Formula	Symmetry	Theory	Remark	Volume [Å³/atom]	expt.
Sc₄Pd₂AuIn	R3̄m	PBEsol	-	18.9	-
Al₇GaN₄P₄	P1	PET-MAD-S 1.6 (machine-learned potential)	-	14.8	-
Cs2AgBiBr6	Fm-3m	r2SCAN	-	36.5	-
TaAuAl	P4/nmm	PBEsol	-	16.8	-
SrPO3F	P21/c	PBEsol	-	13.6	-
MgCd₃TeSe₃	R3m	MACE-MPA-0+D3(BJ) (machine-learned potential)	-	29.7	-
La4Cu4AsP3	Imm2	PBEsol	-	19.7	-
DyPtSb	F-43m	MS0	-	23.3	-
Au₂SnBi	P6̄m2	PET-OMAD-S (machine-learned potential)	-	23.9	-
rock-salt LaSe	-	PBEsol	-	27.3	volume 27.60 Å³/atom (diffraction)
AgTaSe2S	Cmc21	r2SCAN	-	20.5	-
Ca₂AlGaO₅	P1	MACE-MPA-0+D3(BJ) (machine-learned potential)	-	11.8	-
MgCd₃Zn₂Te₅Se	Cm	PBEsol	-	30.9	-
NbMoSe₄	Pmma	BEEF-vdW	-	22.7	-
Sc3Ga4Ge2	P-62m	r2SCAN	-	17.8	-
MgPb₃S₃Se	Cm	r²SCAN+rVV10	-	24.8	-
ordered Ir₃Sn₀.₅Ge₀.₅	I4̄2m	PET-OMat-S (machine-learned potential)	-	15.3	-
Hf₄Ni₂AsP	P1̄	HSE06	-	16.6	-
Rb3NbSeSTe2	Cm	HISS	-	39.9	-
SrCa₄Bi₂O₂	Pmm2	SevenNet-0 (machine-learned potential)	-	25.9	-
MnZn	Pm3̄m	rSCAN	doubtful	14.4	volume 14.47 Å³/atom (diffraction)
Mg₅Pb₃S₄Se₂Te₂	I4mm	PET-OMat-S (machine-learned potential)	-	24.8	-
Ag₃Cu₄	R3̄m	MACE-MPA-0 (machine-learned potential)	-	14.8	-
Cs₂MgZnTl₂F₈	Amm2	HSE06	-	18.5	-
Cd₄Zr₃ScBi₄	I4̄2m	r2SCAN	-	25.5	-
In₃AsSb₂	Cmc2₁	PBEsol	-	25.8	-
In4GaPSb4	Cm	PET-OMat-S+D3(BJ) (machine-learned potential)	-	31.7	-
CaCu2O3	Pmmn	SevenNet-0 (machine-learned potential)	-	12.7	-
FeRu₅Sn₆	C2/m	PBEsol	-	19.1	-
Ga₂Al₂Te₅Se	P1	r2SCAN	-	31.0	-
Sc₂Sb₂Se₃S₃	Pm	PET-OMat-S+D3(BJ) (machine-learned potential)	-	24.1	-
Ag₂SnSe₃	Imm2	PET-OMat-S (machine-learned potential)	-	28.7	-